Simulation summary

1. BaNCTeCl (P21/m), -2.4% biaxial strain in the (100) plane: PBE average electron effective mass 1.59 mₑ
2. In₄P₃As (P3m1, #156): PBEsol (remark: doubtful: the gap is so narrow that the bands may be inverted) average electron effective mass 0.03 mₑ
3. HgCdSn₂Te₄ (Cm, #8): PBEsol average electron effective mass 0.19 mₑ
4. beta-manganese pyrovanadate, uniaxial strain ε = -1.5% along [100]: r2SCAN average electron effective mass 1.41 mₑ
5. lithium chloride (LiCl) (Fm-3m, #225), under 3 GPa pressure: rev-vdW-DF2 average electron effective mass 0.43 mₑ
6. Zn₂CdMgO₄ (P3m1, #156), [1-100] axis strained by -3%, remaining dimensions unchanged: PBEsol average electron effective mass 0.14 mₑ
7. GaInZn₃O₆ (R3m, #160): PW91 average electron effective mass 0.17 mₑ [expt.: GaInZn3O6 (R-3m): electron mass = 0.2 m_e (Seebeck coefficient against carrier density)]
8. Pb₄S₃Se (I4/mmm, #139): PBE (remark: doubtful: the gap is so narrow that the bands may be inverted) average electron effective mass 0.15 mₑ
9. Ti₃HfO₈ (Cmmm, #65): optB88-vdW (remark: doubtful) average electron effective mass 1.07 mₑ
10. chalcopyrite cadmium silicon arsenide: GLLB-SC average electron effective mass 0.07 mₑ
11. HfMg₄SiO₈ (C2/m, #12), under 12 GPa pressure: r2SCAN average electron effective mass 0.50 mₑ
12. Cd₄Se₂STe (Pmm2, #25), [100] axis strained by +3%, remaining dimensions unchanged: r2SCAN+D3(BJ) average electron effective mass 0.10 mₑ
13. AlScBi₂O₆ (P4/mmm, #123), under 16 GPa pressure: TPSS average electron effective mass 0.16 mₑ
14. NaAgTe (P4/nmm): LDA average electron effective mass 0.06 mₑ
15. HfTiPb₂O₆ (P4/mmm, #123): PBEsol (remark: doubtful) average electron effective mass 0.75 mₑ
16. 2H-gallium phosphide: PBE average electron effective mass 0.18 mₑ [expt.: GaP (F-43m): electron mass = 0.35 m_e (298 K)]